Calculated properties

HfZrGe2O8 in Amm2, on the lattice of HfZrTi2O8
functional: r2SCAN
calculated E_gap: 1.25 eV

LaRbS2 in R-3m, rhombohedral, +1.2% biaxial strain parallel to (10-10)
functional: PBEsol
remark: without LO-TO splitting
ω_max(Γ): 235 cm-1

Na2O in Pn-3m, cubic, keeping the Ag2O lattice
functional: HSEsol
calculated E_g (direct): 2.014 eV

HfSSe, 2D sheet
functional: PBEsol
ionization energy: 5.83 eV

α-MoB2 in P6/mmm, hexagonal
functional: PET-MAD-S 1.6 (machine-learned potential)
G_VRH: 142.3 GPa
aggregate Young's modulus Y (VRH): 350.9 GPa
elastic stiffness constant C11: 463.4 GPa
elastic stiffness constant C12: 88.85 GPa
elastic stiffness constant C13: 153.2 GPa
elastic stiffness constant C33: 279.8 GPa
observed: MoB2 (phase not stated): Young's modulus 569 GPa

Hf3CN2 in C2/m, -3% biaxial strain in the (001) plane
functional: PET-MAD-S 1.6 (machine-learned potential)
average volume per atom: 11.4 Å3/atom

wurtzite AlN in P63mc, hexagonal, external pressure of 3 GPa
functional: r2SCAN
calculated E_gap: 5.00 eV
observed: AlN (wurtzite, P63mc) at ambient pressure: band gap 6.2 eV (300 K, direct)

ordered Sn0.75Si0.25O2 in Pmmm, orthorhombic
functional: PBE
length of lattice vector a: 3.117 Å
b lattice parameter: 6.584 Å
c lattice constant: 6.704 Å
mass density: 6.183 g/cm3
average nearest-neighbor distance ⟨d_NN⟩: 1.968 Å

MoTiS4 in P-6m2, hexagonal
functional: LDA
elastic stiffness constant C44: 13.81 GPa

ordered In0.5Ga0.5N in P3m1, trigonal, -0.5% [0001] uniaxial strain
functional: PBE
elastic strain energy: 0.288 meV/atom
uniaxial stress (tension positive): -1.213 GPa

Al2Hf5C3 in R-3m, rhombohedral
functional: PET-OMAD-S (machine-learned potential)
lowest ω_opt(Γ) (< 0 if imaginary): 44.82 cm-1

zinc-blende SiGe in F-43m, +1.6% biaxial strain in the (110) plane
functional: PBEsol
remark: without LO-TO splitting
ω_max(Γ): 400 cm-1
observed: Si0.5Ge0.5 (diamond-type random alloy, Fd-3m): highest zone-centre phonon 490 cm⁻¹ (film, 300 K, Raman scattering)

SnZrPb2O6 in P4/mmm, tetragonal
functional: HSE06@PBE
calculated E_gap: 3.57 eV

Li3SeS2 in P4/mmm, tetragonal, external pressure of 20 GPa
functional: PBE
average volume per atom: 12.4 Å3/atom

VWCr2N2 in P4mm
functional: PET-OMat-S (machine-learned potential)
remark: without LO-TO splitting
ω_max(Γ): 621 cm-1

ordered GaTe0.5Se0.5 in P63mc, hexagonal
functional: r²SCAN+D4
formation energy: -0.52 eV/atom

ordered YInAl0.5Ga0.5N3 in Pm, monoclinic
functional: PBE
conduction-band effective mass: 0.16 m_0

Gd2Fe12P7 in P-6
functional: PBE+U
formation energy: -0.70 eV/atom

VHfCSi in R3m, rhombohedral
functional: PBEsol
mass density: 8.435 g/cm3
average nearest-neighbor distance ⟨d_NN⟩: 2.230 Å
length of lattice vector a: 3.079 Å
c lattice constant: 19.38 Å
average V-site bond length (3 nearest neighbors): 2.051 Å

AlScLa2O6 in P4/mmm, tetragonal, external pressure of 1.5 GPa
functional: HSE06
calculated E_g (direct): 4.375 eV

L12 Pd3La in Pm-3m, cubic, -1% biaxial strain parallel to (001)
functional: PBEsol
average volume per atom: 17.7 Å3/atom
observed: unstrained Pd3La (Pm-3m): volume 18.85 Å³/atom (diffraction)

Ca5OS4 in I4/mmm, tetragonal
functional: LDA
orientationally averaged effective hole mass (harmonic average): 0.489 m_0

WMo in R-3m, on the lattice of NbMo
functional: PBEsol
average nearest-neighbor distance ⟨d_NN⟩: 2.708 Å
average W-site bond length (6 nearest neighbors): 2.708 Å

4H-Ge
functional: GFN1-xTB (tight binding)
average volume per atom: 24.4 Å3/atom
observed: Ge (Fd-3m): volume 22.63 Å³/atom (diffraction)

ordered Sn0.75Ge0.25O2 in C2/m, monoclinic, -3% [100] uniaxial strain
functional: HSE06@PBE
calculated E_g (direct): 2.348 eV

SnSSe in P-3m1
functional: HSEsol
calculated E_gap: 1.16 eV
observed: SnSSe (alloy, P-3m1): band gap 1.59 eV (nanostructure, diffuse reflectance)

Ge2STe in Cm, -1% biaxial strain in the (100) plane
functional: PBEsol
calculated E_g (direct): 0.436 eV

TiHfCSi in Pmn21, orthorhombic, -2.4% biaxial strain parallel to (001)
functional: PBEsol
calculated E_gap: 0.00 eV

Ta3Mo3Ga2C4 in P3m1
functional: PBEsol
D(E) averaged from about 0.4 eV below to about 0.4 eV above E_F: 0.430 states/eV per atom

Y2GeSiO7 in Cm, monoclinic, keeping the La2GeSiO7 lattice
functional: r2SCAN
calculated E_g (direct): 4.482 eV

Al2PtCo in P4/mmm, tetragonal, external pressure of 6 GPa
functional: PBE
D(E) averaged from about 0.2 eV below to about 0.2 eV above E_F: 0.352 states/eV per atom
mean Fermi velocity ⟨v_F⟩: 6.211 10⁵ m/s
spin polarization around the Fermi energy: 20.41 %
maximum atom-resolved spin moment: 0.721 μB

CSiO4 in F-43m, cubic
functional: PBE
remark: without LO-TO splitting
ω_max(Γ): 1285 cm-1